When Cu<sub>2</sub>MoBr<sub>6</sub> (space group R-3, #148) (+2.4% biaxial strain in the (0001) plane) is calculated with r2SCAN+D3(BJ), the cell volume per atom is 26.6 Å3/atom. When LuSbO<sub>3</sub> (space group R3m, #160) is calculated with GGA-PBEsol, the cell volume per atom is 16.5 Å3/atom. When half-Heusler ZrIrAs is calculated with SCAN, the cell volume per atom is 18.6 Å3/atom. We ran GGA-PBEsol on Ta<sub>2</sub>O<sub>5</sub> (tantalum pentoxide) (space group Cmmm, #65) (+1.6% biaxial strain in the (010) plane) and found that its cell volume per atom is 14.1 Å3/atom. Measurements on unstrained Ta2O5 (Pmmm) find a volume of 12.73 Å³/atom (diffraction). When Sn3GeSe4 (space group Cm) (at 1.5 GPa) is calculated with r²SCAN, the cell volume per atom is 30.2 Å3/atom. When CaMnC2O6 (space group R-3) is calculated with r2SCAN+rVV10, the cell volume per atom is 11.0 Å3/atom. We ran PET-OMat-S (machine-learned potential) on Ba<sub>3</sub>Sc<sub>2</sub>S<sub>6</sub> (space group I4/mmm, #139) and found that its cell volume per atom is 28.2 Å3/atom. We ran r²SCAN on KNaCu<sub>2</sub>TeSe (space group C2/m, #12) and found that its cell volume per atom is 24.0 Å3/atom.